Compound & Symmetry & System & experiment & Theory & Remark & Highest-frequency Γ mode without LO–TO splitting [cm^-1] \\
\hline
tetragonal Cu$_{4}$Ti$_{3}$ & I4/mmm & uniaxial strain ∥ [001]: -1% & - & r2SCAN meta-GGA & without LO-TO splitting & 324 \\
BaBeSbH & P3m1 & - & - & r2SCAN+D4 & without LO-TO splitting & 1515 \\
orthorhombic BrInS & Pmn2$_{1}$ & - & - & BEEF-vdW & without LO-TO splitting & 293 \\
tetragonal AsGa$_{4}$N$_{2}$P & I$\bar{4}$2m & - & - & DFT (PBEsol) & without LO-TO splitting & 500 \\
Ba2HfSe4 & I4/mmm & - & - & r2SCAN meta-GGA & without LO-TO splitting & 233 \\
orthorhombic ordered BaS$_{0.2}$Se$_{0.8}$ & Immm & - & - & r2SCAN meta-GGA & without LO-TO splitting & 194 \\
Hf2SnS6 & P-3m1 & - & - & HSE06+D3 & without LO-TO splitting & 372 \\
monoclinic AuPS$_{2}$ & Cm & uniaxial strain ∥ [001]: +2.4% & - & HSE06+D3 & without LO-TO splitting & 694 \\
cubic BiCuPb & F$\bar{4}$3m & - & - & optB88-vdW & without LO-TO splitting & 96 \\
B3 BeSe & - & - & BeSe (F-43m): highest zone-centre phonon = 501 cm⁻¹ (film, Raman scattering) & DFT (PBEsol) & without LO-TO splitting & 510 \\
Zn2HgAsI3 & Pm & +2.4% biaxial strain in the (010) plane & - & PET-OMAD-S (machine-learned potential) & without LO-TO splitting & 249 \\
monoclinic Cl$_{3}$CsPd & C2/m & in the CsPdBr$_{3}$ lattice & - & r2SCAN meta-GGA & without LO-TO splitting & 332 \\
D022 Ni$_{3}$V & I4/mmm & uniaxial [001] strain of +1.6%, laterally clamped & - & HSE06 hybrid DFT & without LO-TO splitting & 282 \\
tetragonal ordered Ga$_{0.25}$Al$_{0.75}$Sb & I$\bar{4}$2m & - & - & DFT (PBEsol) & without LO-TO splitting & 327 \\
rhombohedral CsO$_{3}$RbSn$_{2}$ & R$\bar{3}$m & biaxially strained by -1.6% in the (10$\bar{1}$0) plane & - & HSE06 hybrid DFT & without LO-TO splitting & 705 \\
tetragonal ordered Cd$_{0.25}$Zn$_{0.75}$O & P$\bar{4}$m2 & - & - & r2SCAN meta-GGA & without LO-TO splitting & 539 \\